Benchmark for ZnN2H4Te (P21)

Volume. Calculations give 14.09 Å³/atom with GGA-PBE, 12.87 Å³/atom with r2SCAN+D4, 12.76 Å³/atom with PET-OMAD-S (machine-learned potential), 13.3 Å³/atom with r²SCAN, 12.77 Å³/atom with r2SCAN+rVV10, 12.83 Å³/atom with GGA-PBEsol and 12.12 Å³/atom with LDA. In the lab it is 13.15 Å³/atom (293 K, diffraction).